## wurtzite LiBr
PET-OMAD-S+D3(BJ) (machine-learned potential) results
atomic volume: 23.2 Å³ per atom
experiment: LiBr (Fm-3m): volume 20.81 Å³/atom (diffraction)

## monoclinic Ru₂PdNiSi₄ (Pm)
SevenNet-0 (machine-learned potential) results
atomic volume: 13.6 Å³ per atom